Computed values

Within HSE06, Ga2Al2AsSb3 [P1] is found to have a calculated maximum bandgap in the neighbourhood of the Fermi energy of 1.014 eV and a calculated energy gap between occupied and unoccupied states of 1.014 eV.
Ti(Mo) (site 1 of 2) in α-nickel(II) molybdate (1 in 4) was studied in HSE06, where its calculated maximum bandgap in the neighbourhood of the Fermi energy equals 1.905 eV, its calculated energy gap between occupied and unoccupied states equals 1.905 eV, its total magnetization of the cell equals 6 Bohr magnetons and its max. atomic spin moment m_s equals 1.726 Bohr magnetons. Experiment gives undoped NiMoO4 (C2/m) an optical gap of 2.81 eV (powder, UV-Vis diffuse reflectance).
BaTiV₂O₈ [P-3m1] was studied in HSE06, where its calculated maximum bandgap in the neighbourhood of the Fermi energy equals 3.759 eV and its calculated energy gap between occupied and unoccupied states equals 3.759 eV.
Ga₃BP₄ [Amm2] was studied in PBEsol+D3, where its calculated maximum bandgap in the neighbourhood of the Fermi energy equals 0.821 eV and its calculated energy gap between occupied and unoccupied states equals 0.821 eV.
Within HSE06, Te substituting for W in WO3 [Pbcn] (1 in 8) (remark: doubtful: the cells may differ in a second way, such as a distortion that only some of them made, so their differences needn't come from the stated change) is found to have a calculated maximum bandgap in the neighbourhood of the Fermi energy of 3.004 eV and a calculated energy gap between occupied and unoccupied states of 3.004 eV. Measurements on undoped WO3 (γ, monoclinic I) find a band gap of 2.6 eV (298 K).
Within HSE06, Se substituting for S (site 3 of 4) in BaAl4S7 [Pmn21] (1 in 14) is found to have a calculated maximum bandgap in the neighbourhood of the Fermi energy of 4.009 eV and a calculated energy gap between occupied and unoccupied states of 4.009 eV.
Within HSE06, Cd(Na) in NaBTiO₄ [I-4] (1 in 5) is found to have a calculated maximum bandgap in the neighbourhood of the Fermi energy of 3.636 eV, a calculated energy gap between occupied and unoccupied states of 1.169 eV, a total magnetization of the cell of 1 Bohr magnetons and a max. atomic spin moment m_s of 0.342 Bohr magnetons.
BiTaO4 [P-1] was studied in DD-RSH-CAM, where its calculated maximum bandgap in the neighbourhood of the Fermi energy equals 4.859 eV and its calculated energy gap between occupied and unoccupied states equals 4.859 eV. When BiTaO4 (P-1) is measured, the band gap is 2.77 eV (powder, UV-visible diffuse reflectance).
CdSiPAs [I2₁2₁2₁] was studied in HSE06, where its calculated maximum bandgap in the neighbourhood of the Fermi energy equals 1.862 eV and its calculated energy gap between occupied and unoccupied states equals 1.862 eV.
PbTi2SnO6 [Amm2] was studied in BLYP+U, where its calculated maximum bandgap in the neighbourhood of the Fermi energy equals 1.962 eV and its calculated energy gap between occupied and unoccupied states equals 1.962 eV.
Within HSE06, Al(Zn) (site 1 of 2) in CdZn₃Se₂Te₂ [Amm2] (8.33% Al) is found to have a calculated maximum bandgap in the neighbourhood of the Fermi energy of 1.352 eV and a calculated energy gap between occupied and unoccupied states of 0.000 eV.
Pd(Ti) in hafnium titanate [Pnc2] (1 in 4) was studied in LDA+U, where its calculated maximum bandgap in the neighbourhood of the Fermi energy equals 1.351 eV and its calculated energy gap between occupied and unoccupied states equals 1.351 eV. In the lab, HfTiO4 (orthorhombic, Pbcn) shows an optical gap of 3.42 eV (film, annealed, indirect allowed transition, XPS Hf:Ti 0.38:0.62, optical absorption).
Vanadium on the Nb site in lithium niobite (LiNbO₂) (1 in 8) was studied in HISS, where its calculated maximum bandgap in the neighbourhood of the Fermi energy equals 2.078 eV and its calculated energy gap between occupied and unoccupied states equals 2.078 eV.
SrTl2O2 [R-3m] was studied in SCAN0, where its calculated maximum bandgap in the neighbourhood of the Fermi energy equals 3.358 eV and its calculated energy gap between occupied and unoccupied states equals 3.358 eV.
Within HSE06, Ag(Mg) in double perovskite MgLa₂GeO₆ (1 in 4) is found to have a calculated maximum bandgap in the neighbourhood of the Fermi energy of 3.641 eV, a calculated energy gap between occupied and unoccupied states of 1.280 eV, a total magnetization of the cell of 1 Bohr magnetons and a max. atomic spin moment m_s of 0.525 Bohr magnetons.
Se(S) (next to 1 Cd and 3 Hg) in MgCdHg₃S₅ [R3m] (1 in 20) was studied in HSE06, where its calculated maximum bandgap in the neighbourhood of the Fermi energy equals 1.020 eV and its calculated energy gap between occupied and unoccupied states equals 1.020 eV.